DFT results

With r²SCAN+rVV10 with independent particles and HSE06's gap, where absorption reaches 1 per μm, we obtain for orthorhombic Zn2SbBF4 in P2_12_12_1, #19 (remark: by direct transitions alone, 0.22 eV above the indirect gap) a photon energy at which absorption reaches 1 per μm of 3.68 eV.

With r²SCAN+rVV10, we obtain for monoclinic CuMg2IBr4 in P2_1/m, #11 a net moment of 0.00 μB/atom.

With r²SCAN+rVV10, we obtain for rhombohedral Tl2Pb(SeO4)2 in R-3m, #166 (remark: without LO-TO splitting) a top optical phonon of 866 cm-1.

With r2SCAN, we obtain for orthorhombic AgTaWO6 in Imm2, #44 a volume of 15.4 Å³/atom.

With r²SCAN+U, harmonic, we obtain for monoclinic Li2NiCoO4 in P2/m, #10 a lowest optical phonon at Γ (negative if imaginary) by r2SCAN+U of 211 cm⁻¹, a highest phonon at Γ without the LO shift by r2SCAN+U of 607 cm⁻¹, a lowest phonon among the waves that double the cell (negative if imaginary) by r2SCAN+U of -112 cm⁻¹, a most imaginary phonon (negative, or 0 if there is none) by r2SCAN+U of -112 cm⁻¹ and a top of the phonon spectrum by r2SCAN+U of 659 cm⁻¹.

With r²SCAN+rVV10, we obtain for Pb2SnF6 in P-1 a volume of 16.1 Å³/atom.

With r2SCAN, we obtain for YCoSi in Pnma a calculated band gap of 0.00 eV.

Calculations on tetragonal CsLuInF7 in P4mm, #99 with r2SCAN yield an electronic permittivity of 2.08, a lowest optical vibration at Γ of 17 cm⁻¹ and a highest vibration at Γ, with the longitudinal shift of 593 cm⁻¹.

Calculations on rhombohedral NaBiTe2 in R-3m, #166 with r²SCAN+rVV10 yield a volume of 32.3 Å³/atom.

Calculations on rhombohedral Li4Pd2As in R-3m, #166 with r2SCAN yield an energy of formation of -0.46 eV/atom.

With HSE06, we obtain for monoclinic NaAsS2 in P2_1/c, #14 a calculated least direct gap of 2.07 eV. In experiments on NaAsS2 (P21/c), the band gap is 2.23 eV.

With PBEsol against the same mixture, we obtain for ZrBe2 in P6/mmm (compare: mixture) an energy in PBEsol above the mixture of its competing phases of 37 meV per atom.

With r²SCAN+D4, we obtain for AgBiS2 in R-3m an energy of formation of -0.33 eV/atom. Experimentally, AgBiS2 (phase not stated) has a formation enthalpy of -118.6 kJ/mol (298 K, EMF).

With r2SCAN, we obtain for Mg2PdO4 in Imma a density of 4.77 g/cm³, an energy above competing phases of 17 meV/atom and a cohesive energy of 4.63 eV/atom.

With r²SCAN, static, by perturbation theory, we obtain for TeO2 in Fdd2 a powder-averaged static d of 4.01 pm/V and a largest static d for like polarisations of 6.25 pm/V.

With r²SCAN+rVV10, we obtain for monoclinic Sn2OF2 in C2/m, #12 a volume of 18.0 Å³/atom. Experiment gives it a volume of 18.87 Å³/atom (diffraction).

Calculations on orthorhombic HgGeSe3 in C222, #21 with r²SCAN+rVV10 yield a density of 6.23 g/cm³, an energy above competing phases of 29 meV/atom and a cohesive energy of 2.84 eV/atom.

Calculations on monoclinic Ac4BiSb3O4 in Cm, #8 with r²SCAN+rVV10 yield an energy of formation of -2.45 eV/atom.

With r2SCAN, we obtain for tetragonal YC2 in I4/mmm a density of 4.49 g/cm³, a cohesive energy of 6.81 eV/atom and a states at Fermi level of 0.247 per eV per atom. As measured, it has a density of 4.53 g/cm³ (tetragonal, theoretical) and a cohesive energy of 6.81 eV per atom (tetragonal, atomization energy from thermochemical data at 298 K).

Calculations on monoclinic KNaBe2F6 in C2/c, #15 with r²SCAN+rVV10 yield a volume of 12.0 Å³/atom.

Calculations on cubic NaLi2Ir in Fm-3m, #225 with r²SCAN with spin-orbit coupling yield an inversion energy by r2SCAN (negative if inverted) of -1.23 eV.

With r²SCAN+rVV10, we obtain for tetragonal manganese germanium diphosphide in I-42d, #122 a volume of 20.4 Å³/atom.

With r2SCAN, we obtain for tetragonal SrMg6P2 in P4/mmm, #123 a volume of 22.4 Å³/atom.

Calculations on PtCu2Bi in F-43m with PBEsol yield a volume of 16.3 Å³/atom.

Calculations on beta-gallium selenide with vdW-DF3-opt2 yield an energy of formation of -0.56 eV/atom. Measurements on GaSe (phase not stated) find a formation enthalpy of -35 kcal/mol (298 K, combustion calorimetry).

Calculations on orthorhombic ZrTcSb in Pnma, #62 with r2SCAN yield a net moment of 0.00 μB/atom.

With r2SCAN, we obtain for hexagonal lutetium disilicide a share of sunlight that a flat surface absorbs of 29 %, a plasmonic quality −ε1/ε2 at 633 nm of 0.73, a reflectance at 633 nm of 71 % and a transmittance of daylight through a film 10 nm thick of 17 %.

Calculations on hexagonal YAlSi in P6_3/mmc, #194 with r2SCAN yield a volume of 20.1 Å³/atom. As measured, YAlSi (Cmcm) has a volume of 19.57 Å³/atom (diffraction).

With r2SCAN, we obtain for LuSF in P4/nmm a net moment of 0.00 μB/atom.

With r²SCAN+rVV10, we obtain for monoclinic K3BP2 in C2/c, #15 a change of the mean refractive index with pressure of 17.18 10⁻³ per GPa, a largest stress-optic coefficient of 70.7 per TPa, a largest acousto-optic figure of merit for longitudinal sound of 12.94 10⁻¹⁵ s³/kg and a largest Brillouin figure n⁷p²/ρv of 1448.2 10⁻⁹ m² s/kg.

With PBE, we obtain for Hf2Ta5Pd in P4/mmm an energy of formation of -0.17 eV/atom.

With optB86b-vdW, we obtain for monoclinic NbS2Cl2 in C2/m, #12 a density of 3.51 g/cm³. Measurements on it find a density of 3.45 g/cm³ (monoclinic, X-ray density).